At the HSE06 level, rhombohedral NaAuSc₆I₁₂ [R3̄] shows a calculated VBM–CBM gap of 1.2 eV.
According to HSE06, orthorhombic CaB₂C₄ [Amm2] has a calculated VBM–CBM gap of 0.3 eV.
At the HSE06 level, triclinic Ag₅Hf₂F₁₃ [P1] shows a calculated VBM–CBM gap of 2.7 eV.
At the HSE06 level, monoclinic Ca₃MgGa₆O₁₂(O₂) [Cm] shows a calculated VBM–CBM gap of 4.2 eV.
According to HSE06, monoclinic Li₈Sr₃Ca₃CuP₃N₁₂ [P2₁] has a calculated VBM–CBM gap of 3.2 eV.
According to r²SCAN, triclinic La₂W₂O₉ [P1̄] has a calculated VBM–CBM gap of 3.5 eV.
According to r²SCAN, trigonal Ag₅Ga₆O₁₂ [P3̄m1] has a calculated VBM–CBM gap of 0.0 eV.
At the HSE06 level, orthorhombic Sr₄SiTeSe [I2₁2₁2₁] shows a calculated VBM–CBM gap of 1.4 eV.
According to r2SCAN+rVV10, orthorhombic dipotassium oxalate (K₂C₂O₄) [Pbam] has a calculated VBM–CBM gap of 3.1 eV.
At the r2SCAN+rVV10 level, CsTa8Si2Te8 [P4/m] (no spin) shows a calculated VBM–CBM gap of 0.0 eV.
At the HSE06 level, triclinic Cs₄Ga₄TeSe₇ [P1] shows a calculated VBM–CBM gap of 3.2 eV.
At the r2SCAN+rVV10 level, β-NaFeO2-type magnesium silicon nitride shows a calculated VBM–CBM gap of 4.8 eV. Experiment gives it a band gap of 5.6 eV (wurtzite-type superstructure, orthorhombic, powder, X-ray absorption and emission spectroscopy).
At the HSE06 level, orthorhombic AgCu₂TaSe₄ [Pma2] shows a calculated VBM–CBM gap of 2.4 eV.
According to HSE06, cubic Th₂S₃F₂ [Ia3̄d] has a calculated VBM–CBM gap of 2.8 eV.
According to HSE06, MoSi62Sb [R3m] has a calculated VBM–CBM gap of 0.5 eV.
At the HSE06 level, tetragonal YBiO₄ [I4₁/a] shows a calculated VBM–CBM gap of 2.5 eV.
At the HSE06 level, triclinic Rb₃LiHf₁₁Te₂₄ [P1̄] shows a calculated VBM–CBM gap of 0.5 eV.
According to HSEsol, Cu5InSi2Se8 [P1] has a calculated VBM–CBM gap of 0.7 eV.
According to HSE06, tetragonal RhTaO₄ [I4₁md] has a calculated VBM–CBM gap of 2.7 eV.
At the HSE06 level, Na3Cd2TaO6 [C2/m] shows a calculated VBM–CBM gap of 3.8 eV.
According to HSE06, orthorhombic KY₂AgTe₄ [Cmcm] has a calculated VBM–CBM gap of 1.4 eV.
At the r²SCAN level, orthorhombic ZnBeO₂ [Pmc2₁] shows a calculated VBM–CBM gap of 3.2 eV.
At the HSE06 level, orthorhombic lithium tetrasilicate (Li₂Si₄O₉) [Ccc2] shows a calculated VBM–CBM gap of 7.3 eV.
According to r²SCAN, tetragonal VW₈In [P4/nmm] has a calculated VBM–CBM gap of 0.0 eV.
According to r²SCAN, orthorhombic stannous tungstate (SnWO₄) [Pnma] has a calculated VBM–CBM gap of 3.3 eV. As measured, SnWO4 (β, P213) has an optical gap of 2.91 eV (powder, microcubes).
According to HSEsol, trigonal BaLuHO₂ [P3₁] has a calculated VBM–CBM gap of 4.7 eV.
At the HSE06 level, monoclinic InBrCl₂ [C2/c] shows a calculated VBM–CBM gap of 4.2 eV.
According to r2SCAN+rVV10, tetragonal germanium(IV) sulfide (GeS₂) [P4₂/nmc] (treated as non-magnetic) has a calculated VBM–CBM gap of 1.5 eV. In the lab, GeS2 (amorphous, glass) shows an optical gap of 3.2 eV (approximate).
According to HSE06, triclinic CrSn₂O₄(PO₄)₂ [P1̄] has a calculated VBM–CBM gap of 3.6 eV.
According to HSE06, triclinic BeSi₄O₉ [P1̄] has a calculated VBM–CBM gap of 7.5 eV.
At the r²SCAN level, Tl2Pb4La4Ti5O21 [P4/m] shows a calculated VBM–CBM gap of 1.8 eV.
According to HSE06, monoclinic GeSb₂O₇ [C2/c] has a calculated VBM–CBM gap of 2.6 eV.